crystal & symmetry & case & functional & remark & result & measured \\
\hline
Pb$_{2}$MnSn$_{2}$O$_{8}$ & P2$_{1}$/m, #11 & - & PBE+U & - & largest single-site spin moment (m$_{max}$) 4.520 Bohr magnetons & - \\
CaGa$_{2}$ & Fd$\bar{3}$m, #227 & - & PET-OMat-S (machine-learned potential) & - & mean atomic volume 21.3 Å3/atom & - \\
Sc$_{2}$AlB$_{3}$N$_{6}$ & P3m1, #156 & - & r2SCAN+D3(BJ) & - & mean atomic volume 10.6 Å3/atom & - \\
LiHg$_{6}$Cd & P4/mmm, #123 & - & optB86b-vdW & - & calculated band gap 0.00 eV & - \\
Cr2Zn9Si3 & P-3m1 & - & PBE & - & lattice constant a 5.326 angstrom; unit-cell edge length c 8.493 angstrom & - \\
NaAg$_{2}$SbTe$_{4}$ & I$\bar{4}$2m, #121 & - & r²SCAN & - & calculated min. direct gap 0.487 eV & - \\
NbWGeSi$_{3}$ & Amm2, #38 & (100) in-plane biaxial strain of +3.6%, no out-of-plane cell relaxation & PBEsol & - & calculated band gap 0.00 eV & - \\
TiNbO$_{4}$ & I$\bar{4}$m2, #119 & (001) biaxial strain, ε = +2.4% & vdW-DF & - & DOS near E$_{F}$ (about ±0.2 eV) 0.713 states/eV per atom; E$_{strained}$ − E$_{unstrained}$ 15.68 meV per atom; mean in-plane normal stress in the tension-positive convention 6.004 GPa & - \\
half-Heusler TiPtGe & F-43m & - & PBE & - & lowest q = 0 optical phonon frequency ν$_{opt}$ (minus sign if imaginary) 189.1 cm^-1; direction-averaged optical dielectric constant 19.83; static refractive index n(0) averaged over directions 4.454; n$_{e}$ − n$_{o}$ 0.000 & - \\
KRu$_{2}$S$_{6}$ & Fd$\bar{3}$m, #227 & - & PBE & - & calculated band gap 0.00 eV & - \\
PHF$_{2}$ & P2$_{1}$2$_{1}$2$_{1}$, #19 & (001) biaxial strain, ε = +1% & PBE0@PBE & - & calculated band gap 5.02 eV & - \\
low-temperature trilithium arsenate & - & (001) biaxial strain, ε = +1% & PBE & - & mean atomic volume 11.0 Å3/atom & - \\
Zn$_{2}$PbSn & Pm, #6 & (001) in-plane biaxial strain of +2%, no out-of-plane cell relaxation & LAK & - & DOS near E$_{F}$ (about ±0.2 eV) 0.377 states/eV per atom; mean Fermi speed 11.44 10⁵ m/s & - \\
SnSi$_{3}$C$_{2}$Ge$_{2}$ & Pmm2, #25 & (001) in-plane biaxial strain of +2.4%, no out-of-plane cell relaxation & PBEsol & - & calculated band gap 0.00 eV & - \\
TaNbRu$_{2}$ & P4/mmm, #123 & (001) biaxial strain, ε = +1.6% & optB88-vdW & doubtful & E$_{strained}$ − E$_{unstrained}$ 7.859 meV per atom & - \\
GaAl2BP4 & Pmm2 & - & PBEsol & - & electron effective mass 0.42 m_0 & - \\
PbSi$_{5}$Ge$_{6}$ & P3m1, #156 & - & PET-MAD-S 1.6 (machine-learned potential) & - & lowest q = 0 optical phonon frequency ν$_{opt}$ (minus sign if imaginary) 29.10 cm^-1 & - \\
CuAu$_{2}$In$_{3}$ & P3m1, #156 & - & PBEsol & doubtful & DOS near E$_{F}$ (about ±0.2 eV) 0.372 states/eV per atom & - \\
Zr2Se3S & Cm & -0.5% biaxial strain in the (100) plane & PBE+D3(BJ) & doubtful: the gap is so narrow that the bands may be crossed or inverted & calculated band gap 0.14 eV & - \\
bismuth(III) selenide & Pnma, #62 & pressure: 1.5 GPa & PET-OMAD-S (machine-learned potential) & - & mean atomic volume 26.4 Å3/atom & Bi2Se3 (Pnma) at ambient pressure: volume = 28.11 Å³/atom (diffraction) \\
Mo4SSeTe6 & P3m1 & +0.8% biaxial strain in the (0001) plane & rev-vdW-DF2 & - & mean atomic volume 23.9 Å3/atom & - \\
PbAl$_{2}$ZrO$_{6}$ & I$\bar{4}$2m, #121 & - & r²SCAN & - & hole effective mass (harmonic mean over directions) 0.768 m_0 & - \\
NbGe2 & I4/mmm & - & LDA & - & calculated density 8.409 g/cm³; average distance from each atom to its closest neighbor 2.736 angstrom; lattice constant a 3.342 angstrom; unit-cell edge length c 8.419 angstrom; mean Ge-site bond distance (CN = 10) 2.763 angstrom & NbGe2 (CrSi2 type, P6222): density = 8.2 g/cm³ (x-ray density) \\
nickel orthotellurate & R3, #146 & (0001) biaxial strain, ε = -2% & PBEsol & doubtful: the gap is so narrow that the bands may be inverted & electron effective mass 0.45 m_0 & - \\